Computed values

At the AM05 level, CsH₂Rb in No. 123 (+2.4% equibiaxial strain in (110)) shows an energy relative to the unstrained cell of 2.284 meV/atom and a mean in-plane stress, positive in tension of 0.568 GPa.
According to DFT-HSE06, Al₄AsAu₃BaSr in No. 25 has a calculated band gap of 0.0 eV.
According to DFT-r2SCAN, Co₃GaMn₂S₈ in No. 166 (remark: not the ground state) has an energy of formation of -0.7 eV per atom.
At the MACE-MPA-0 (machine-learned potential) level, Mg2GaBiO6 in R3 (remark: without LO-TO splitting) shows a top optical phonon of 579 cm⁻¹.
According to BEEF-vdW, PbPt₂Si₂ in No. 194 has an energy of formation of -0.3 eV per atom.
At the DFT (LDA) level, HgSnSTe in I-4m2 shows a density of states within about 0.2 eV of the Fermi level of 0.317 states/eV per atom.
At the WC level, BiOSbZn in No. 129 (in the YZnSbO lattice) shows a density of states within about 0.2 eV of the Fermi level of 0.161 states/eV per atom.
According to SCAN+rVV10, Nb₃S₈Ta in No. 44 (under an applied pressure of 3 GPa) has a volume of 18 Å³ per atom.
According to PET-OMAD-S (machine-learned potential), K₂O in No. 62 has a volume of 20 Å³ per atom. When K2O (Fm-3m) is measured, the volume is 22.22 Å³/atom (diffraction).
According to vdW-DF3-opt1, I₂La₂Pb in No. 166 (-0.5% equibiaxial strain in (001)) has a volume of 39 Å³ per atom.
At the PET-OMat-S (machine-learned potential) level, HfMn2As2 in I4/mmm (-1% biaxial strain in the (110) plane) shows an energy relative to the unstrained cell of 2.274 meV/atom and a mean in-plane stress, positive in tension of -2.512 GPa.
At the SevenNet-0 (machine-learned potential) level, O₆Pb₂SnTi in No. 225 shows a bulk modulus of 165 GPa.
At the DFT-HSE06 level, AgPtB in P-3m1 shows a calculated band gap of 0.0 eV.
According to DFT-HSE06, AlC₂NbW₂ in No. 194 (in the ZrW₂AlC₂ lattice) has a calculated band gap of 0.0 eV.
According to DFT-PBEsol, Gd2AgZn in P4/mmm (-1% biaxial strain in the (001) plane) has a density of states within about 0.2 eV of the Fermi level of 0.898 states/eV per atom, a mean Fermi velocity of 2.722 10⁵ m/s, a spin polarisation near the Fermi level of 8.80 %, a largest spin moment on one atom of 7.127 μB, an energy relative to the unstrained cell of 1.217 meV/atom and a mean in-plane stress, positive in tension of -0.789 GPa.
According to HISS+SOC, AgAl₅In in No. 123 (in the AgInGa₅ lattice) has a density of states within about 0.2 eV of the Fermi level of 0.241 states/eV per atom.